Calculated properties

amorphous WO3 slab with a surface OH density of 4.1 per nm², modeling the native oxide on tungsten, reaction OH* + H2 → H* + H2O, 1.46 nm² surface unit cell, gas-phase pressure of 10 Pa | transition-state theory on rev-vdW-DF2//r²SCAN+rVV10 (remark: r2SCAN+rVV10 missed its lab check on barriers; an upper limit; from a constrained structure, not a true saddle; one patch of a glass that a learned potential made; with estimated vibrations) | log10 of the net turnover frequency in s⁻¹ at 150 °C, neglecting competing reactions: -15.1 | log10 of the net turnover frequency in s⁻¹ at 250 °C, neglecting competing reactions: -11.4 | log10 of the net turnover frequency in s⁻¹ at 350 °C, neglecting competing reactions: -9.0 | log10 of the net turnover frequency in s⁻¹ at 450 °C, neglecting competing reactions: -7.1
monoclinic ZrO2 (P21/c), nearest-neighbor N_O–F_O pair, ground-state configuration in each charge state | DFT-HSE06 (remark: not checked against measurements) | defect relaxation volume for q = 0: 1.8 Å³ | biaxial strain coefficient of the formation energy, (001) plane, tensile strain positive, charge state q = 0: -39 meV/% | ∂E_form/∂ε for [100] uniaxial loading with free lateral relaxation, tensile strain positive, charge 0: -23 meV/%
clean Si(001)-2×1 with rebonded SB steps, reaction AsH3(g) → AsH2* + H* (dissociative adsorption) at the two atoms of the upper terrace's last dimer (bare Si and bare Si), 4.73 nm² cell | transition-state theory on r²SCAN+rVV10 (remark: this method missed its lab check on barriers; the steps were kept buckled, though a level form with spins is lower in some methods) | log10 of the number of barrier crossings per second per free site from the gas at 1 Torr, 400 °C: 4.0 | log10 of the number of barrier crossings per second per free site from the gas at 1 Torr, 600 °C: 3.7 | log10 of the number of barrier crossings per second per free site from the gas at 1 Torr, 800 °C: 3.6 | log10 of the number of barrier crossings per second per free site from the gas at 1 Torr, 1000 °C: 3.5 | base-10 logarithm of the rate constant (s⁻¹) at 400 °C, with the adsorbed state as the initial state: 9.2 | base-10 logarithm of the rate constant (s⁻¹) at 600 °C, with the adsorbed state as the initial state: 10.1
clean W(110), Ti atom (in C6H18N3Ti; bonded to 3 N, and to 2 W of the surface) of the adsorbed product of the step Ti(NMe2)4 → Ti(NMe2)3* + NMe2*, surface coverage 0.88 nm⁻² | r²SCAN ΔSCF on r²SCAN+rVV10 geometries (remark: not checked against measurements; the product may have lower forms; less sure for a transition metal in a compound) | core-level Ti 2p3/2 binding-energy shift (relative to Ti bonded to 4 N in gaseous Ti(NMe2)4, after adding the adsorbate-free surface's work function): -1.33 eV | initial-state part of the Ti 2p3/2 shift (relative to Ti bonded to 4 N in gaseous Ti(NMe2)4, after adding the adsorbate-free surface's work function): 1.56 eV | final-state (screening) part of the Ti 2p3/2 shift (relative to Ti bonded to 4 N in gaseous Ti(NMe2)4, after adding the adsorbate-free surface's work function): -2.89 eV
amorphous InGaZnO_x (In/Ga/Zn molar ratio 2/1/1), defect-free | r²SCAN with semicore states (remark: such values missed their lab check, which had only other elements; a learned potential made the glass) | average magnitude of the ¹¹⁵In quadrupole coupling constant C_Q (mean of 7 melt-quenched structures): 217 MHz | smallest site-averaged ¹¹⁵In C_Q magnitude among 7 quenched models: 200 MHz | mean absolute C_Q(¹¹⁵In), max. of 7 quenched samples: 229 MHz | scatter (1σ) of the mean size of the quadrupole coupling C_Q of ¹¹⁵In (over 7 quenched samples): 9 MHz
lone Rh ad-atom on Ag(111), unreacted with the surface | RPBE (remark: the same calculation in r2SCAN+rVV10 missed its lab check) | energy required to remove the adatom from the surface to vacuum as a free atom: 2.25 eV
vacuum-separated HfO2 (211) slab containing 5 cation planes and constructed from the antipolar orthorhombic structure (space group Pbca), 4 adsorbed H2O per face per 89 Å² surface unit cell, indices based on a 10.0 × 5.2 × 5.0 Å unit cell | r²SCAN+rVV10 (remark: not checked against measurements; sensitive to the arrangement of H) | ⟨dM–O⟩ for μ_3-O at the lower-E_vac surface: 2.13 angstrom | mean Bader charge on O atoms coordinated by 3 cations on the lower-vacuum-level face: -1.32 e | ⟨dM–O⟩ for μ_4-O at the lower-E_vac surface: 2.16 angstrom | mean Bader charge on O atoms coordinated by 4 cations on the lower-vacuum-level face: -1.34 e | average cation–OH bond length for OH coordinated to 1 cation on the lower-vacuum-level face: 2.09 angstrom | average OH Bader charge on the termination with the lower vacuum level (species bound to 1 cation): -0.69 e
Al(N(CH3)2)2Cl on Al/Co-terminated CoAl(110) | detailed balance with unit sticking on rev-vdW-DF2 (remark: this method missed its lab check on binding energies) | log10(kd/s⁻¹) for desorption at 200 °C: -7.4 | log10(kd/s⁻¹) for desorption at 300 °C: -2.7 | log10(kd/s⁻¹) for desorption at 400 °C: 0.5
amorphous SiO2 film on amorphous InGaZnO4, O atom (bonded to 1 Si at 1.59 Å and 1 In at 2.00 Å with an angle of 144°; 2.6 Å from the defect's centre; 1.1 Å into the amorphous SiO2 from the interface) at an O vacancy (charge +2; 1.3 Å into the amorphous InGaZnO4 from the interface) in a stack | HSE06 ΔSCF (remark: atoms' shifts narrowly missed their lab check; one small model of the interface; includes a wider rearrangement of the stack; atoms move off their sites; includes this model's interface dipole; not converged with the cell's size) | oxygen 1s binding energy minus its average over the interior of the amorphous InGaZnO4 lacking the defect: 0.66 eV
the reaction MoCp(CO)2(NO)* → Mo(cyclo[CCHCHCHCH])(CO)2(NO)* + H* on Mo(110) | RPBE//rev-vdW-DF2 (remark: this method puts whole depositions too far uphill; a ligand is bound by another atom than usual) | energy change of the surface reaction, each species adsorbed on its own: 0.39 eV
gas-phase reaction Cu(Me-amd) → CuH + CH3NC(CH3)NCH2, Me-amd: N,N'-dimethylacetamidinate | PBE0-D3(BJ) (remark: the same calculation in ωB97M-V missed its lab check on main-group barriers; the saddle lies below the separated products) | activation enthalpy at 298 K (one step): 52.2 kJ mol⁻¹ | S(TS) − S(reactants) at 298 K and 1 bar, single step: -22 J/(mol K)
gaseous IrCl(CO), name: carbonylchloroiridium | B2GP-PLYP-D3(BJ)//ωB97X-D3(BJ) (remark: the singlet is spin-contaminated, so the true gap is probably about twice this) | S–T gap E_singlet − E_triplet (without ZPVE): 0.26 eV
gas-phase reaction CrO2H2 → CrO2H + H | a collision-limit estimate on r²SCAN-D4//PBE0-D3(BJ) (remark: not checked against measurements) | upper limit of log10 k∞ (k∞ in s⁻¹) at 200 °C: -8.5 | upper limit of log10 k∞ (k∞ in s⁻¹) at 300 °C: -4.0 | upper limit of log10 k∞ (k∞ in s⁻¹) at 400 °C: -0.9
Pt2Si (I4/mmm), (101) surface, outer planes as cut: Pt/Pt/Si/Pt at depths of 0.0/1.7/2.5/3.3 Å, axes: 4.0 × 4.0 × 6.0 Å | r²SCAN+rVV10//rev-vdW-DF2 (remark: not checked against measurements) | vacuum work function: 4.5 eV [measured: Pt2Si (I4/mmm): work function 5.17 eV (photoemission in ultrahigh vacuum)]
one Ni atom on substrate-free graphene with a hexagonal six-atom vacancy whose 6 undercoordinated edge atoms are exchanged for O | r²SCAN+rVV10 (remark: this method missed its lab check) | binding energy at the most stable site, relative to the free atom (positive = bound): 1.40 eV | ΔE at the most stable site vs. bulk Ni: 3.44 eV | most favorable site energy, adatom on the perfect sheet as reference: -0.21 eV
B2Br4 → BBr2BBr + Br (gas phase), parent molecule: diboron tetrabromide | B2GP-PLYP-D3(BJ)//ωB97X-D3(BJ) (remark: not checked against measurements) | ΔE_diss(0 K): 3.89 eV